Calculated properties

Ba3B2S6 [C2/c] by HSE06 => computed least direct gap 3.13 eV, computed band gap with spin-orbit coupling 3.12 eV
ordered BeTe0.75Se0.25 [I-42m] by HSE06 => computed least direct gap 2.73 eV, density 4.94 g/cm³, energy above competing phases 22 meV/atom
MoGa2O6 [P4_2/mnm] by HSE06 => computed least direct gap 2.00 eV
double perovskite TaScBa2O6 by HSE06 => computed least direct gap 4.68 eV, computed band gap with spin-orbit coupling 4.61 eV [experiment: band gap 4.66 eV (powder, diffuse reflectance)]